compound  symmetry  system  method  calculated smallest direct gap [eV]  experiment
O1-NiO₂  #164  -  mBJ  2.566  -
double perovskite AlH₆K₂Li  -  (001) plane strained biaxially by +1.6%  LDA  2.555  -
ordered Mg₀.₅Zn₀.₅O  #123  +3% uniaxial deformation along [110]  optB88-vdW  2.604  Mg0.5Zn0.5O (alloy, P63mc): band gap 4.5 eV (film)
Li2ClI  I-42d  +3% biaxial strain in the (001) plane  AM05  4.448  -
CsLi₂NaSe₂  #99  -  M06-SX  2.831  -
PbSnSeTe  Amm2  +2% biaxial strain in the (010) plane, other dimensions held  HSE12s  0.851  -
CaGeTe₂  #166  at 3 GPa  HSE06  2.061  -
theta-Al₂O₃  #12  at 1.5 GPa  PBEsol  4.900  Al2O3 (R-3c) at ambient pressure: band gap 8.8 eV
ordered Ge₀.₅Si₀.₅C  #187  -0.5% uniaxial deformation along [112̄0]  PBEsol+D3(BJ)+SOC  1.663  -
In2Si2O7  C2/m  -1.6% uniaxial strain along [010]  HSE06  4.864  -
Rb2HgTe  Fm-3m  -  DD-PBE0  2.730  -
Cs3LaLu2S6  Cm  -  PBEsol  2.521  -
Ge  #11  -  HSE12s  0.528  -
ordered Ga₀.₅Al₀.₅Sb  #160  (0001) plane strained biaxially by +2.4%  HSE06  0.453  -
BrH₄P  #129  sheared by +1.5% between the [100] and [001] axes  r2SCAN+D3(BJ)  4.731  -
In5Al3As8  R3m  on the lattice of In5Al3P8  r²SCAN  1.181  -